Simulation summary

At the hybrid DFT (HSE06) level, Zr2VC3 in No. 71 (in the Zr2TiC3 lattice) shows a calculated E_gap of 0.00 eV. According to DFT (r2SCAN), Si3MoRu2 in P4/mmm has a D(E) averaged from about 0.4 eV below to about 0.4 eV above EF of 0.469 states/eV per atom and a highest phonon frequency at q = 0 for the cell used in the calculation of 433.2 cm^-1. At the MACE-MPA-0 (machine-learned potential) level, Nb4Ti2Mo3 in No. 164 (remark: without LO-TO splitting) shows a highest phonon wavenumber at q = 0 (without LO–TO splitting) of 251 cm^-1. According to r2SCAN+D3(BJ)-ATM, RbTaF6 in No. 225 has an atomic volume of 25.9 Å³/atom. According to LDA (VWN), HfTaAg in No. 129 has a D(E) averaged from about 0.2 eV below to about 0.2 eV above EF of 0.854 states/eV per atom. According to hybrid DFT (HSE06), LaOBr in No. 129 has a calculated minimum direct band gap of 5.231 eV. In the lab, it shows a band gap of 5.35 eV (powder, diffuse reflectance). According to DFT (PBEsol), YCuSnS3 in No. 11 has a static k value of 32.3. At the r2SCAN+SOC level, moncheite (PtTe2) (+1.5% [1-100]/[11-20] shear strain) shows a D(E) averaged from about 0.2 eV below to about 0.2 eV above EF of 0.388 states/eV per atom, a ⟨vF⟩ of 4.853 10⁵ m/s, an elastic strain energy of 0.892 meV atom⁻¹ and a shearing stress of 0.730 GPa. According to DFT (r2SCAN), cubic perovskite SrFeO3 (remark: without LO-TO splitting) has a highest phonon wavenumber at q = 0 (without LO–TO splitting) of 537 cm^-1. In experiments on SrFeO3 (Pm-3m), the highest zone-centre phonon is 559 cm⁻¹ (cubic perovskite, 300 K, far-infrared ellipsometry). According to SOGGA, Na5PS in No. 123 has a me* of 0.13 m₀. At the DFT (r2SCAN) level, TiPtCuZn in No. 119 shows an atomic volume of 14.1 Å³/atom. At the HSE03 level, WMoS3Te in No. 156 shows a calculated minimum direct band gap of 0.865 eV. At the hybrid DFT (HSE06) level, Ta3Mo5 in No. 229 (in the V3Mo5 lattice) shows a D(E) averaged from about 0.2 eV below to about 0.2 eV above EF of 0.347 states/eV per atom. At the DFT (r2SCAN) level, Ba2LuBiO6 in No. 225 shows an atomic volume of 15.5 Å³/atom. At the DFT (r2SCAN) level, AgAuAl2O4 in P-6m2 (1 + 1 superlattice) shows an orientation-averaged phonon thermal conductivity at 300 K of 36.47 W/m-K, a lattice thermal conductivity κ⊥ (normal to c) at 300 K of 42.13 W/m-K, a c-axis κ_lat at 300 K of 25.14 W/m-K and a mean phonon thermal conductivity κph at 300 K, excluding phonon-isotope scattering of 36.71 W/m-K. According to DFT (PBEsol), In3NAs2 in No. 156 ((10-10) in-plane biaxial strain of +1%) has a D(E) averaged from about 0.2 eV below to about 0.2 eV above EF of 0.138 states/eV per atom, an elastic strain energy of 1.522 meV atom⁻¹ and a mean in-plane stress (negative in compression) of 1.074 GPa. According to DD-r2SCANH, Cs2KGaF6 in Fm-3m has a calculated E_gap of 11.77 eV. At the PET-OMat-S (machine-learned potential) level, ScSbSe3 in No. 11 shows a compression modulus of 23 GPa. According to DFT (r2SCAN), BaAu2Si2 in No. 139 has a calculated E_gap of 0.00 eV. At the HSE12 level, Zr2PtSi2 in No. 71 shows an atomic volume of 16.7 Å³/atom. At the DFT (LDA) level, TiP2S6 in No. 146 shows an atomic volume of 20.6 Å³/atom. In experiments on TiP2S6 (Fdd2), the volume is 24.13 Å³/atom (diffraction). According to DFT (PBEsol), Cu5Pb in No. 155 has a volumetric mass density of 10.69 g cm⁻³, an average nearest-neighbor distance of 2.598 angstrom, a unit-cell edge length a of 4.669 angstrom, a unit cell dimension c of 12.96 angstrom and a mean Cu-site bond distance (CN = 12) of 2.678 angstrom. According to DFT (r2SCAN), Ti3MnFe2 in No. 123 (at a pressure of 8 GPa) has a lowest optical-branch frequency at the BZ center (negative for an imaginary mode) of 133.2 cm^-1. According to TASK, TiVNi2Si4 in No. 123 has a D(E) averaged from about 0.2 eV below to about 0.2 eV above EF of 0.435 states/eV per atom, a spin polarization near the Fermi level of 9.01 % and a largest single-site spin moment (m_max) of 1.298 μB.